We ran r2SCAN+rVV10 on Y6Sb5S [C2/m] and found that its absorption cross section per particle volume (C_abs/V) for a small sphere immersed in water, 400 to 700 nm is 12 μm²/μm³ and its absorption cross section per particle volume (C_abs/V) for a small sphere immersed in water, 700 to 1350 nm is 4.2 μm²/μm³. When CaAg2Sn3 [Immm] is calculated with r2SCAN meta-GGA, the formation energy is -0.17 eV per atom. When LiAuNpTe3 [Cmcm] is calculated with r2SCAN+rVV10, the volume is 28.9 A^3/atom. We ran r2SCAN meta-GGA on TbCr4Al8 [I4/mmm] and found that its principal component of the electric field gradient at the chromium site is -3.17 ×10²¹ V/m², its η_Q(Cr) is 0.27, its modulus of the chromium nuclear quadrupole coupling e²Qq/h is 11.5 MHz and its frequency of the uppermost Cr NQR line is 5.81 MHz. We ran r2SCAN meta-GGA on AcAlIO6 [P312] and found that its N(E_F) is 0.085 per eV per atom. We ran r2SCAN meta-GGA on YMgInS4 [Imma] and found that its modulus of rigidity (G) is 27.2 GPa, its Young's modulus is 72.4 GPa, its Poisson ratio (ν) is 0.33, its density is 3.61 g/cm^3, its K is 70.7 GPa and its A_U is 0.67. We ran r2SCAN + SOC on C14H11F6N2OP [P-1] and found that its r2SCAN gap with SOC is 2.27 eV. When RaHCl [P4/nmm] is calculated with r2SCAN+rVV10, the number of electrons in occupied 1s states per H atom is 1.7, the occupied H 1s band center relative to the valence band maximum is -0.29 eV, the number of electrons in occupied 3p states per Cl atom is 5.8 and the occupied Cl 3p band center relative to the valence band maximum is -2.49 eV. We ran r2SCAN meta-GGA on Y2ZrIr2 [Immm] and found that its N(E_F) is 0.73 per eV per atom. We ran r2SCAN+rVV10 on ordered Hg0.5Cd0.5S [R3m] and found that its in-plane (ab) electron effective mass is 0.074 mₑ and its electron effective mass along [001] is 0.086 mₑ. When CoRh4Pt5 [Pmmm] is calculated with r2SCAN meta-GGA, the volume is 14.3 A^3/atom. We ran r2SCAN meta-GGA on Ag2Sn [I4/mmm] and found that its R at λ = 450 nm is 65 %, its R at λ = 550 nm is 62 %, its R at λ = 633 nm is 62 % and its R at λ = 650 nm is 62 %. When K2ZnSnF6 [R-3] is calculated with r2SCAN meta-GGA, the calculated energy gap is 3.48 eV. When MoPt6Ag [P4/mmm] is calculated with r2SCAN meta-GGA, the nearest-neighbour Mo–Pt distance is 2.73 Å, the shortest Pt–Pt distance is 2.73 Å and the nearest-neighbour Pt–Ag distance is 2.80 Å. When YSc4S5 [Immm] is calculated with r2SCAN meta-GGA, the 11 component of the elastic stiffness tensor in Voigt notation is 176 GPa, the 12 component of the elastic stiffness tensor in Voigt notation is 31.4 GPa, the 13 component of the elastic stiffness tensor in Voigt notation is 105 GPa, the 22 component of the elastic stiffness tensor in Voigt notation is 248 GPa, the 23 component of the elastic stiffness tensor in Voigt notation is 31.6 GPa and the 33 component of the elastic stiffness tensor in Voigt notation is 178 GPa. When YAm2TaO6 [P21/c] is calculated with r2SCAN meta-GGA, the DOS effective mass m_d* of the conduction band is 1.1 mₑ, the effective density of states for electrons at room temperature is 2.8e+19 cm^-3, the energy distance to the next-lowest conduction band with the same spin orientation is 0.07 eV, the effective mass (holes) is 18 mₑ, the valence band DOS mass is 16 mₑ and the 300 K effective density of valence-band states N_V is 1.7e+21 cm^-3. When Pd2AuO4 [I41/a] is calculated with r2SCAN meta-GGA, the principal component of the electric field gradient at the oxygen site is -13.1 ×10²¹ V/m², the η_Q(O) is 0.23, the modulus of the oxygen nuclear quadrupole coupling e²Qq/h is 8.12 MHz and the frequency of the uppermost O NQR line is 2.41 MHz. We ran r2SCAN+rVV10 on AsTe2 [P21] and found that its CBM effective mass is 0.32 mₑ. When Ca2Ni3AlAs4 [P-4m2] is calculated with r2SCAN meta-GGA, the formation energy is -0.69 eV per atom. We ran r2SCAN meta-GGA on ScTi2 [Pmmn] and found that its mean Bader effective charge Q_B of Sc is 1.04 e and its mean Bader effective charge Q_B of Ti is -0.51 e. When CrV(PO4)2 [P1] is calculated with r2SCAN+U, the number of electrons in occupied 3d states per Cr atom is 4.0, the occupied Cr 3d band center relative to the valence band maximum is -3.93 eV, the number of electrons in occupied 3d states per V atom is 3.1, the occupied V 3d band center relative to the valence band maximum is -2.48 eV, the number of electrons in occupied 3p states per P atom is 1.0 and the occupied P 3p band center relative to the valence band maximum is -6.98 eV. When ZrAg4 [I4/m] is calculated with r2SCAN meta-GGA, the Zr 4d PDOS at E_F (states/eV/Zr atom) is 1.16 and the Ag 4d PDOS at E_F (states/eV/Ag atom) is 0.054. When C2H2KN5O2 [P21/c] is calculated with r2SCAN+rVV10, the volume is 11.9 A^3/atom. In experiments on C2H2KN5O2 (P21/c), the volume is 12.62 Å³/atom (293 K, diffraction). We ran r2SCAN meta-GGA on beta-zinc phosphate and found that its bulk elastic modulus is 89 GPa. When ordered In0.25Al0.75BO3 [R32] is calculated with HSE06 hybrid DFT, the calculated direct gap E_g^dir is 4.95 eV and the calculated energy gap including spin-orbit interaction is 4.87 eV. We ran r2SCAN + SOC on Cu4Sn7S16 [R3m] and found that its r2SCAN gap with SOC is 0.06 eV. As measured, Cu4Sn7S16 (rhombohedral, R-3m) has a band gap of 0.63 eV (powder, 300 K, UV-Vis diffuse reflectance). We ran r2SCAN meta-GGA on La3Ge4Si2 [C2/m] and found that its number of electrons in occupied 4p states per Ge atom is 2.7, its E_F-referenced center of mass of the occupied Ge 4p partial DOS is -3.48 eV, its number of electrons in occupied 3p states per Si atom is 2.7 and its E_F-referenced center of mass of the occupied Si 3p partial DOS is -3.57 eV. When Ca2MgAg4Ga3 [P-4m2] is calculated with r2SCAN meta-GGA, the interband imaginary permittivity ε″ at 0.5 eV is 84, the interband imaginary permittivity ε″ at 0.75 eV is 37, the interband imaginary permittivity ε″ at 1 eV is 24, the interband imaginary permittivity ε″ at 1.25 eV is 18, the interband imaginary permittivity ε″ at 1.5 eV is 18 and the interband imaginary permittivity ε″ at 2 eV is 7.8. When C16H22N8NiO10 [P-1] is calculated with r2SCAN+rVV10, the number of electrons in occupied 3d states per Ni atom is 8.2, the occupied Ni 3d band center relative to the valence band maximum is -1.06 eV, the number of electrons in occupied 2p states per C atom is 2.6, the occupied C 2p band center relative to the valence band maximum is -4.96 eV, the number of electrons in occupied 2p states per O atom is 4.9 and the occupied O 2p band center relative to the valence band maximum is -4.01 eV. We ran r2SCAN meta-GGA on ScZr2Ni3 [P4/mmm] and found that its principal component of the electric field gradient at the scandium site is -0.61 ×10²¹ V/m², its η_Q(Sc) is 0.00, its modulus of the scandium nuclear quadrupole coupling e²Qq/h is 3.23 MHz, its frequency of the uppermost Sc NQR line is 0.692 MHz, its principal component of the electric field gradient at the zirconium site is 0.31 ×10²¹ V/m² and its η_Q(Zr) is 0.00. We ran r2SCAN+U on AgVO(AsO4) [C2/c] and found that its mean Bader basin volume V_Bader of Ag is 17.2 Å3, its mean Bader basin volume V_Bader of V is 7.0 Å3, its mean Bader basin volume V_Bader of As is 7.5 Å3 and its mean Bader basin volume V_Bader of O is 12.8 Å3. We ran r2SCAN meta-GGA on Y2CoNi3P4 [P-4m2] and found that its number of electrons in occupied 4d states per Y atom is 2.3, its E_F-referenced center of mass of the occupied Y 4d partial DOS is -3.66 eV, its number of electrons in occupied 3d states per Co atom is 7.9, its E_F-referenced center of mass of the occupied Co 3d partial DOS is -2.41 eV, its number of electrons in occupied 3d states per Ni atom is 8.8 and its E_F-referenced center of mass of the occupied Ni 3d partial DOS is -2.90 eV.